Calculated properties

Formula & Symmetry & Case & Method & Remark & Result & experiment \\
\hline
Mo2W2Se7S & Cm, No. 8 & -1% [001] uniaxial strain & rVV10 & - & energy relative to the unstrained cell 1.082 meV/atom; uniaxial stress, positive in tension -1.658 GPa & - \\
Cs2Ag2HfSeS3 & P1, No. 1 & - & r²SCAN & - & calculated band gap 2.45 eV & - \\
NaCl-type scandium monoselenide & - & biaxially strained by +1.5% in the (110) plane & WC+SOC & - & density of states within about 0.2 eV of the Fermi level 0.648 states/eV per atom; mean Fermi velocity 6.194 10⁵ m/s & - \\
Ga2AlN3 & I-4m2, No. 119 & at 7.5 GPa & B3LYP & - & calculated band gap 4.49 eV & Ga2AlN3 (alloy, P63mc): band gap = 4.09 eV (film, photoluminescence peak) \\
Ba2InO3Cl & P4/nmm, No. 129 & - & LDA & doubtful: it includes the strain energy of another functional's geometry & energy of formation -2.64 eV/atom & - \\
SrMgZnAl & F-43m, No. 216 & at 1.5 GPa & GGA-PBEsol & - & lowest optical phonon at the zone centre (negative if imaginary) 111.2 cm⁻¹ & - \\
Zn6MgS6Se & R3m & - & r²SCAN & - & energy of formation -1.06 eV/atom & - \\
BaSr2CaSe4 & P2/m & -3% uniaxial strain along [100], other dimensions held & PET-OMAD-S+D3(BJ) (machine-learned potential) & - & lowest optical phonon at the zone centre (negative if imaginary) 56.70 cm⁻¹ & - \\
BaLuO6I & P312, No. 149 & biaxially strained by +2% in the (0001) plane & HSE & - & strain normal to the (0001) plane -1.968 % & - \\
Zr3SiSe & Cmcm, No. 63 & biaxially strained by +2.4% in the (001) plane & MACE-MPA-0 (machine-learned potential) & - & lowest optical phonon at the zone centre (negative if imaginary) 63.45 cm⁻¹ & - \\
Ti6ZnAl & Pm-3, No. 200 & - & HSEsol & - & density of states within about 0.2 eV of the Fermi level 0.574 states/eV per atom; shear modulus (Hill average) 74.92 GPa; Young's modulus (Hill average) 187.3 GPa; elastic constant C11 234.8 GPa; elastic constant C12 69.93 GPa; elastic constant C44 70.29 GPa & - \\
LaPd2Ga & R-3m, No. 166 & in the LaPd2Sn lattice & SCAN+rVV10 & - & density of states within about 0.2 eV of the Fermi level 0.523 states/eV per atom; mean Fermi velocity 5.798 10⁵ m/s & - \\
Li2Al2SeS3 & C2 & - & HISS & - & calculated smallest direct gap 4.745 eV; shear modulus (Hill average) 24.28 GPa; Young's modulus (Hill average) 62.53 GPa; Poisson's ratio (Hill average) 0.288; longitudinal speed of sound in a polycrystal 5.736 km/s; transverse speed of sound in a polycrystal 3.131 km/s & - \\
In4Cu4BiSb3 & P-43m, No. 215 & - & revTPSS & doubtful: it includes the strain energy of another functional's geometry & energy of formation 0.07 eV/atom & - \\
InSiTe3 & P-31m, No. 162 & -2.4% [1-100] uniaxial strain & MACE-MPA-0+D3(BJ) (machine-learned potential) & without LO-TO splitting & top optical phonon 493 cm-1 & - \\
CdCu4S4Se & R3m, No. 160 & - & PET-MAD-S 1.6 (machine-learned potential) & - & volume 19.1 Å³/atom & - \\